compound & space group & system & functional & remark & result & measured \\
\hline
Pd₂Ni & I4/mmm, #139 & - & EAM (force field) & - & bulk modulus B_0 169 GPa & - \\
Cs2Ca2AsBi & P4mm & - & PBEsol+D3(BJ) & - & volume per atom 37 Å3/atom & - \\
Mg2HfGeSe6 & R3 & - & PBEsol & - & lowest zone-centre optic mode frequency (negative when imaginary) 49.90 cm^-1 & - \\
Nb₄MoWC₂N₄ & Cm, #8 & - & r2SCAN & - & density 9.395 g/cm3; nearest-neighbor distance averaged over all atoms 2.200 Å; cell length a 5.913 Å; b lattice parameter 5.720 Å; c 7.787 Å; lattice parameter β (conventional cell) 100.9 degrees & - \\
Y₂OH₄ & R3̄m, #166 & - & PBEsol & - & volume per atom 9 Å3/atom & - \\
Sc2B & P-3m1 & on the lattice of Sc2C & rVV10 & - & lowest zone-centre optic mode frequency (negative when imaginary) 169.4 cm^-1 & - \\
Hg₃Se₂Te & P3m1, #156 & with the lattice vectors of Cd₃Se₂Te & Stillinger-Weber (force field) & - & lowest zone-centre optic mode frequency (negative when imaginary) 20.09 cm^-1 & - \\
La₃Al & Pm3̄m, #221 & - & r2SCAN & - & elastic constant C44 24.71 GPa; Poisson's ratio (Voigt–Reuss–Hill average) 0.276; longitudinal wave velocity of the polycrystalline aggregate 3.332 km s⁻¹; polycrystalline shear wave velocity 1.854 km s⁻¹; Debye temperature derived from elastic moduli 195.6 K & Debye temperature 160 K (single crystal, calorimetric, T^3 term of the low-temperature heat capacity in 5 T) \\
TaF₄ & I4/mmm, #139 & (001) plane strained biaxially by -3%, remaining dimensions unchanged & vdW-DF3-opt1 & - & density of states within about 0.2 eV of the Fermi energy 0.560 states/eV per atom; elastic strain energy 28.80 meV per atom; average in-plane normal stress (+ tensile, − compressive) -13.03 GPa & - \\
BaMoRuAs₂ & I4̄m2, #119 & - & PBEsol & - & bulk modulus B_0 84 GPa & - \\
Sr2CdO3 & I4/mmm & - & LDA & - & volume per atom 15 Å3/atom & - \\
Pb₄SSeTe₂ & P3m1, #156 & with the lattice vectors of Hg₄SSeTe₂ & HSE06 & - & calculated band gap 0.4 eV & - \\
VRu₂Si & P4/mmm, #123 & - & PET-MAD-S 1.6 (machine-learned potential) & - & elastic constant C44 115.8 GPa; Poisson's ratio (Voigt–Reuss–Hill average) 0.291; longitudinal wave velocity of the polycrystalline aggregate 6.429 km s⁻¹; polycrystalline shear wave velocity 3.492 km s⁻¹; Debye temperature derived from elastic moduli 495.4 K & - \\
ordered Mg₀.₇₅Hg₀.₂₅Te & P4̄3m, #215 & [001] axis strained by +3%, remaining dimensions unchanged & r2SCAN & - & lowest zone-centre optic mode frequency (negative when imaginary) 35.47 cm^-1 & - \\
zinc blende CdSe & - & uniaxial [111] strain of +3% & r2SCAN & - & calculated band gap 0.9 eV & unstrained CdSe (sphalerite, F-43m): band gap 1.7 eV (300 K, direct) \\
YGaOSe₂ & P4/nmm, #129 & - & HISS+SOC & - & effective mass of electrons 1.06 m_e & - \\
Rb₃PSe₄ & I4̄3m, #217 & - & LDA & - & hole effective mass m_h* harmonically averaged over directions 1.244 m_e & - \\
alpha-V₂O₅ & - & - & PBEsol & - & total (electronic + ionic) dielectric constant 17 & static permittivity 13.84 \\
La₂CuSi₃ & P6̄m2, #187 & with the lattice vectors of La₂AgSi₃ & WC & doubtful & density of states within about 0.2 eV of the Fermi energy 0.584 states/eV per atom & - \\
RbAsCl3F & P1 & -3% biaxial strain in the (001) plane & PBEsol & doubtful & volume per atom 29 Å3/atom & - \\
rock salt ScSe & - & under biaxial strain of -0.75% in the (110) plane & MS2 & - & volume per atom 20 Å3/atom & unstrained ScSe (Fm-3m): volume 20.09 Å³/atom (diffraction) \\
Ca₂MgSe₃ & Immm, #71 & - & PBEsol & - & ΔE_f -1.8 eV/atom & - \\
gamma-WO₃ & - & uniaxial [100] strain of -1% & r2SCAN & - & cell length a 7.417 Å; b lattice parameter 7.540 Å; c 10.73 Å; density 7.105 g/cm3; nearest-neighbor distance averaged over all atoms 1.786 Å; shortest W–neighbor distance in the first coordination shell 1.760 Å & WO3 (monoclinic, P21/c): a = 7.297, b = 7.528, c = 7.68 Å (powder, P21/n setting, XRD Rietveld refinement, on the paper's own axes); unstrained WO3 (P21/c): density 7.16 g/cm³ (crystalline, approximate) \\
ordered Si₀.₅Ge₀.₁Sn₀.₄ & R3m, #160 & pressurized to 4 GPa & PBEsol & - & density of states within about 0.2 eV of the Fermi energy 0.033 states/eV per atom & - \\
Ir₄Ga₄AlB & C2/m, #12 & - & PET-OMAD-S (machine-learned potential) & without LO-TO splitting & maximum zone-center phonon frequency (no LO-TO splitting) 718 cm^-1 & - \\
Ta₃Tl & P4/mmm, #123 & pressurized to 3 GPa & HISS & - & lowest zone-centre optic mode frequency (negative when imaginary) 117.6 cm^-1 & - \\
V5W3 & Cmmm & on the lattice of Ta5W3 & MS-PBEl & - & density of states within about 0.2 eV of the Fermi energy 1.477 states/eV per atom & - \\
In₂Al₄N₃As₃ & P3m1, #156 & - & vdW-DF2 & - & volume per atom 19 Å3/atom & - \\
TaMnCoAl & F4̄3m, #216 & pressurized to 3 GPa & r2SCAN0 & - & calculated minimum direct energy gap 2.560 eV & - \\
LuAt3 & Cmcm & - & rVV10 & - & calculated minimum direct energy gap 1.678 eV & - \\
LN-type ZnTiO₃ & - & under biaxial strain of +1.5% in the (0001) plane & rev-vdW-DF2 & - & calculated band gap 2.9 eV & unstrained ZnTiO3 (R-3): band gap 3.1 eV \\
LiIrS₂ & P3̄m1, #164 & - & r2SCAN & doubtful & effective mass of electrons 0.59 m_e & - \\